Simulation summary

We ran r2SCAN meta-GGA on FeRh4AuGa2 (space group P4/mmm) (-3% biaxial strain in the (001) plane) and found that its net magnetization is 0.6 μB per atom.
When BiCdBaCl (space group P4/nmm) is calculated with SevenNet-l3i5 (machine-learned potential) (remark: without LO-TO splitting), the top zone-centre optical mode is 184 cm^-1.
We ran r2SCAN meta-GGA on Al$_{4}$GaAsSb$_{4}$ (space group Imm2) (P = 4 GPa) and found that its harmonic average of the effective mass of holes over crystal directions is 0.206 m₀.
When TaS$_{2}$ (space group R$\bar{3}$m) (P = 1.5 GPa) is calculated with rev-vdW-DF2, the V/N is 19 Å³ per atom. In experiments on TaS2 (Fmm2) at ambient pressure, the volume is 35.06 Å³/atom (diffraction).
We ran r2SCAN+rVV10 on Cu$_{4}$Ni$_{3}$Co (space group Cmm2) and found that its V/N is 11 Å³ per atom.
When GaRh$_{6}$Mo (space group P4/mmm) (uniaxial strain ∥ [100]: +1.2%) is calculated with r2SCAN meta-GGA, the lattice parameter c is 3.785 angstrom, the volumetric mass density is 11.64 g/cm^3, the mean NN distance is 2.681 angstrom, the minimum distance from Rh to its nearest neighbors is 2.669 angstrom, the distance from rhodium to the furthest atom in its first coordination sphere is 2.774 angstrom and the mean transverse normal strain is -0.300 %.
When a sheet of AmOBr (both in-plane lattice constants changed by +1.5%) is calculated with r2SCAN meta-GGA, the net magnetization is 2.0 μB per atom.
We ran LAK on Co$_{4}$Fe$_{3}$Ge (space group P4/mmm) and found that its heat of formation is -0.2 eV per atom.
When a sheet of Ga$_{2}$InTeSe$_{2}$ (+2% in-plane uniaxial strain perpendicular to the shortest lattice vector) is calculated with SCAN, the calculated bandgap energy is 1.4 eV.
When VTi$_{4}$Ge$_{3}$ (space group I4/mcm) (uniaxial strain ∥ [110]: -1.2%) is calculated with r2SCAN meta-GGA, the cell length a is 9.868 angstrom, the lattice parameter c is 5.021 angstrom, the volumetric mass density is 6.255 g/cm^3, the mean NN distance is 2.574 angstrom, the minimum distance from Ge to its nearest neighbors is 2.510 angstrom and the distance from germanium to the furthest atom in its first coordination sphere is 2.883 angstrom.
We ran HSEsol on C14H10 (space group P21) (at 1.5 GPa) and found that its calculated bandgap energy is 3.4 eV.
We ran HSE06 hybrid DFT on Hf$_{2}$VSeS$_{5}$ (space group Cm) (remark: doubtful) and found that its calculated bandgap energy is 0.7 eV.
When MgRhCo2C (space group P4/mmm) is calculated with DFT (PBEsol), the softest optical mode frequency at q = 0 (negative if unstable) is 116.4 cm^-1.
When IrSnSe4 (space group P2/m) is calculated with rev-vdW-DF2 (remark: without LO-TO splitting), the top zone-centre optical mode is 210 cm^-1.
When ZrSn$_{2}$S$_{4}$Te$_{2}$ (space group P$\bar{3}$m1) (uniaxial strain ∥ [11$\bar{2}$0]: -1.5%) is calculated with rev-vdW-DF2, the DOS near E$_{F}$ (about ±0.2 eV) is 0.410 states/eV per atom, the strain-induced change in total energy is 1.281 meV/atom and the uniaxial tensile stress (negative in compression) is -0.936 GPa.
When Sb2O3 (space group P21/m) is calculated with r2SCAN+D3(BJ), the calculated smallest valence-to-conduction band gap at the same k-point is 3.320 eV. When Sb2O3 (orthorhombic, Pccn) is measured, the optical gap is 3.3 eV.
When Fe$_{7}$CoB$_{4}$ (space group Amm2) (P = 9 GPa) is calculated with DFT (PBEsol), the distance from iron to the furthest atom in its first coordination sphere is 2.623 angstrom and the relative volume change is -3.236 %.
We ran SevenNet-l3i5 (machine-learned potential) on HgHF (space group P4/nmm) (remark: without LO-TO splitting) and found that its top zone-centre optical mode is 634 cm^-1.
When Sn$_{2}$CuAg$_{2}$Pd (space group Immm) is calculated with DFT (PBEsol), the DOS near E$_{F}$ (about ±0.2 eV) is 0.364 states/eV per atom.
When GaCoLuO$_{4}$ (space group Cm) is calculated with CHGNet 0.3.0 (machine-learned potential), the V/N is 12 Å³ per atom.
When C$_{14}$H$_{30}$Cl$_{2}$N$_{4}$O$_{8}$ (space group P1) (P = 4 GPa) is calculated with r2SCAN+D3(BJ) (remark: doubtful: the cell isn't fully relaxed), the V/N is 7 Å³ per atom. When C14H30Cl2N4O8 (P1) at ambient pressure is measured, the volume is 8.63 Å³/atom (293 K, diffraction).
We ran DFT (PBEsol) on hedenbergite (FeCaSi$_{2}$O$_{6}$) (AFM stacking of FM (001) layers) (remark: doubtful: the cells may be in different spin or electronic states, so their differences needn't come from the stated change) and found that its ΔE relative to the FM-initialized calculation is 211.1 meV per Fe atom.
We ran DFT-LDA on NbTa$_{4}$CrSi$_{6}$ (space group P2/m) (remark: doubtful: it includes the strain energy of another functional's geometry) and found that its heat of formation is 0.0 eV per atom.
When Mg$_{3}$Hg$_{2}$S$_{4}$Se (space group I$\bar{4}$m2) is calculated with DFT (PBEsol), the C13 is 49.78 GPa, the C33 is 63.87 GPa, the C44 is 23.65 GPa, the Poisson's ratio ν$_{H}$ in the Hill approximation is 0.368, the polycrystalline longitudinal sound velocity is 4.099 km s⁻¹ and the polycrystalline shear wave velocity is 1.872 km s⁻¹.
When Pt$_{4}$UB (space group P6/mmm) (+0.5% (11$\bar{2}$0) biaxial strain) is calculated with HSE06 hybrid DFT, the calculated bandgap energy is 0.0 eV.
We ran MACE-MPA-0 (machine-learned potential) on Ba3TiO5 (space group P-43m) and found that its heat of formation is -3.0 eV per atom.
We ran r2SCAN+rVV10 on Sn$_{3}$SSe$_{2}$Te$_{3}$ (space group P3m1) and found that its DOS near E$_{F}$ (about ±0.2 eV) is 0.199 states/eV per atom.
We ran PET-OMat-S (machine-learned potential) on Ru$_{5}$Nb$_{4}$Ta (space group P2/m) and found that its V/N is 16 Å³ per atom.
When AgH$_{2}$OCl (space group Pmma) (+1% (001) biaxial strain) is calculated with DFT-LDA (remark: doubtful), the harmonic average of the effective mass of holes over crystal directions is 1.001 m₀.
When Al$_{4}$Ga$_{4}$Te$_{3}$SeS$_{4}$ (space group P3m1) (-4.5% strain along the [11$\bar{2}$0] axis, no transverse cell relaxation) is calculated with rev-vdW-DF2, the calculated bandgap energy is 0.3 eV.
When V$_{2}$SnS$_{5}$Te (space group P3m1) (+1% (0001) biaxial strain) is calculated with r2SCAN+D3(BJ), the out-of-plane strain ε$_{⊥}$ for the (0001) orientation is -0.692 %.
When GaAl$_{4}$Pt (space group P4/mmm) (constrained to the PtAl$_{4}$Si lattice) is calculated with r2SCAN meta-GGA, the mean NN distance is 2.543 angstrom and the mean bond length between the Ga site and its 8 nearest neighbours is 2.609 angstrom.